Simulation summary

Cr3Ni12Zn (P4/mmm, No. 123)
functional: r2SCAN meta-GGA
incompressibility: 186 GPa

Cu2ZnSiSeS3 (Pc)
functional: r2SCAN meta-GGA
incompressibility: 82 GPa

AgAsF6O2S (P21/c, No. 14)
functional: r2SCAN meta-GGA
incompressibility: 22 GPa

CuOPTh (P4/nmm, No. 129)
functional: r2SCAN+rVV10
incompressibility: 150 GPa

Gd3InSi (I4/mcm, No. 140)
functional: r2SCAN meta-GGA
incompressibility: 62 GPa

TiBi (P4/nmm)
functional: r2SCAN+rVV10
incompressibility: 43 GPa

Ba2O4Sc (I4/mmm, No. 139)
functional: r2SCAN meta-GGA
incompressibility: 96 GPa

ClH2S2Y (P21/m, No. 11)
functional: r2SCAN+rVV10
incompressibility: 28 GPa

Hf3N4Sr (P63/mmc, No. 194)
functional: r2SCAN meta-GGA
incompressibility: 213 GPa

anti-post-perovskite NPV3
functional: r2SCAN meta-GGA
incompressibility: 248 GPa

O12SnV6 (R-3, No. 148)
functional: r2SCAN meta-GGA
incompressibility: 222 GPa

Ba2In2Sb3 (C2/m, No. 12)
functional: r2SCAN meta-GGA
incompressibility: 31 GPa

CsGdZnTe3 (Cmcm)
functional: r2SCAN meta-GGA
incompressibility: 20 GPa

perovskite O3ScY
functional: r2SCAN meta-GGA
incompressibility: 178 GPa

BCoDy (P4/nmm, No. 129)
functional: r2SCAN+rVV10
incompressibility: 97 GPa

PdCuGe24Si32P6 (P1)
functional: r2SCAN meta-GGA
incompressibility: 86 GPa

O11Sr4Zr4 (Pm, No. 6)
functional: r2SCAN+rVV10
incompressibility: 143 GPa

MoRe2Ti (Fm-3m, No. 225)
functional: r2SCAN+rVV10
incompressibility: 297 GPa

ordered Ta0.5Nb1.5Ni (Fmm2, No. 42)
functional: r2SCAN meta-GGA
incompressibility: 210 GPa

I7Tl (P-1, No. 2)
functional: r2SCAN+rVV10
incompressibility: 12 GPa

Gd2S3-type Sc2O3 (Pnma)
functional: r2SCAN meta-GGA
incompressibility: 182 GPa
experiment: Sc2O3 (Ia-3): bulk modulus = 188 GPa (isothermal)

Zr3GeO (Cmcm)
functional: r2SCAN+rVV10
incompressibility: 163 GPa

ordered RhSn0.5Ge0.5 (P21/c, No. 14)
functional: r2SCAN meta-GGA
incompressibility: 153 GPa

Cu2Ge4Tb3 (C2/m, No. 12)
functional: r2SCAN meta-GGA
incompressibility: 95 GPa